| crystal | space group | experiment | theory | remark | net magnetization [μB/atom] |
|---|---|---|---|---|---|
| Rh2CoSb | I4/mmm | saturation moment per atom 0.65 μB (tetragonal D0_22 Heusler, single crystal, 2 K, magnetometry) | DFT (r2SCAN) | - | 0.57 |
| K2H(CN) | R3m | - | r2SCAN+rVV10 | - | 0.00 |
| Er3NiRhSi4 | P-6 | - | r2SCAN+rVV10 | 4f moments left out | 0.00 |
| CuIrTe2 | Pnnm | - | r2SCAN+rVV10 | - | 0.00 |
| barium aluminum tantalate | P-3m1 | - | DFT (r2SCAN) | - | 0.00 |
| TiTa3S6 | P6322 | - | DFT (r2SCAN) | - | 0.00 |
| CsTi2W5Si14N28 | Pm | - | DFT (r2SCAN) | - | 0.00 |
| Ni2Cu4Ag4Al5 | I4/mmm | - | DFT (r2SCAN) | - | 0.00 |
| InGaAs2 | Pca21 | - | r2SCAN+rVV10 | - | 0.00 |
| Ba4Bi3 | I-43d | - | DFT (PBEsol) | - | 0.00 |
| MgZn3Te4 | I-42m | - | r2SCAN+rVV10 | - | 0.00 |
| Al3IrS6 | Cc | - | r2SCAN+rVV10 | - | 0.00 |